DFT results

compound	symmetry	system	functional	remark	result	experiment
oP10-iron tetraboride	-	(100) in-plane biaxial strain of -2.4%	PBEsol	-	unit-cell edge length a 4.568 Å; lattice parameter b 5.139 Å; length of lattice vector c 2.918 Å; theoretical density 4.803 g/cm3; mean nearest-neighbour distance 1.740 Å; distance from iron to the closest atom in its first coordination shell 1.977 Å	FeB4 (Pnnm): a = 4.579, b = 5.298, c = 2.999 Å (diffraction, on the paper's own axes)
L10 NiCu	P4/mmm, #123	-1% strain applied along the [110] axis	PBEsol	-	volume per atom 10.8 Å3/atom	-
Ge3 O8 Si1	Cmmm, #65	-	PBE	-	electron effective mass m* 0.26 m₀	-
NiAs-type chromium monotelluride	-	FM	HSE06	-	maximum local spin moment 3.910 μB	CrTe (NiAs type, P63/mmc): ordered moment = 2.45 μB (for Cr)
Ag1 K1 Na2 O2	I4mm, #107	-	PBE	-	volume per atom 19.2 Å3/atom	-
cubic Ba₂BiSbO₆	-	(001) in-plane biaxial strain of +2.4%	HSE06@PBE	-	theoretical direct band gap 3.898 eV	-
germanium nitride	P31c, #159	(0001) in-plane biaxial strain of +3%	PET-MAD-S 1.6 (machine-learned potential)	-	E_strain 24.48 meV atom⁻¹; mean in-plane stress σ∥ (positive = tensile) 10.25 GPa	-
Mg1 O6 Zn5	Cm, #8	uniaxial ε_[001] = +3.6%, ε⊥ = 0	PBE	-	direction-averaged hole mass mh (harmonic mean) 0.542 m₀; E_strain 8.307 meV atom⁻¹; tension-positive uniaxial stress 6.211 GPa	-
TlSe	I4/mcm	-	r2SCAN	-	theoretical density 8.429 g/cm3; mean nearest-neighbour distance 3.007 Å; unit-cell edge length a 12.61 Å; length of lattice vector c 5.620 Å; mean first-shell distance ⟨R⟩ for the Se site 2.743 Å	TlSe (tetragonal, I4/mcm): density = 8.2 g/cm³
TiAl3-type VPd₃	-	-	PBEsol	not the ground state	Drude plasma energy ħω_p along the c axis 3.683 eV; direction-averaged resistivity scaling figure of merit (ρ0λ) 11.15 10⁻¹⁶ Ω m²; basal-plane ρλ 10.16 10⁻¹⁶ Ω m²; ρ0λ along c 13.87 10⁻¹⁶ Ω m²	-
TiSiC2	P63mc	-	MACE-MPA-0 (machine-learned potential)	-	lowest optical phonon frequency at Γ (imaginary shown as negative) 116.0 cm^-1	-
As2 Fe1 O6 Ru1	R3m, #160	-	vdW-DF-C09	-	near-Fermi-level density of states (DOS, window half-width ≈ 0.2 eV) 0.634 states/eV per atom; spin polarization ratio near the Fermi energy -18.62 %; maximum local spin moment 3.660 μB	-
Co1 Ni1 Pt1 Ru1	Pmmm, #47	-	PBE	-	ΔHf 0.09 eV/atom	-
Al1 As2 Ga1 In2 N2	P2, #3	-1.6% strain applied along the [010] axis	MACE-MPA-0 (machine-learned potential)	-	volume per atom 18.8 Å3/atom	-
Sb4 Si3	I4̄3d, #220	-	PET-OMat-S (machine-learned potential)	without LO-TO splitting	highest-frequency Γ mode without LO–TO splitting 332 cm^-1	-
Al4 B1 Ga1 N6	Cm, #8	-	PBEsol	-	electron effective mass m* 0.33 m₀	-
O6 Sn1 Sr2 Ti1	Pmm2, #25	-	PBEsol	doubtful	theoretical direct band gap 2.927 eV	-
Cd1 Mg2 S4 Zn1	Pm, #6	(010) in-plane biaxial strain of +2.25%	PBEsol	-	electron effective mass m* 0.18 m₀	-
Cd1 Pb2	I4/mmm, #139	lattice parameters set to Pb₂In values	PBEsol	doubtful	near-Fermi-level density of states (DOS, window half-width ≈ 0.2 eV) 0.541 states/eV per atom	-
Al1 Ga1 Ni2	P4/mmm, #123	-	MACE-MPA-0 (machine-learned potential)	-	ΔHf -0.51 eV/atom	-
N1 Si1 W1 Zr1	R3m, #160	at a pressure of 20 GPa	PET-MAD-S 1.6 (machine-learned potential)	doubtful: it relaxed to a cell whose proportions differ from the given one's by over 8%	volume per atom 12.7 Å3/atom	-
GeCP₂H₅I₃	Amm2, #38	-	PBE	-	direction-averaged hole mass mh (harmonic mean) 0.982 m₀	-
ruthenium monosilicide	P6₃/mmc, #194	at a pressure of 4.5 GPa	LDA	doubtful: it includes the strain energy of another functional's geometry	enthalpy difference with respect to the P213 structure 287.8 meV atom⁻¹	-
F4 K1 Na1 Ni1	Fmm2, #42	under biaxial strain of +2% in the (110) plane, other dimensions fixed	r2SCAN	-	mean nearest-neighbour distance 2.141 Å; distance from potassium to the closest atom in its first coordination shell 2.501 Å; longest K–X distance (X = first-shell neighbor) 2.848 Å	-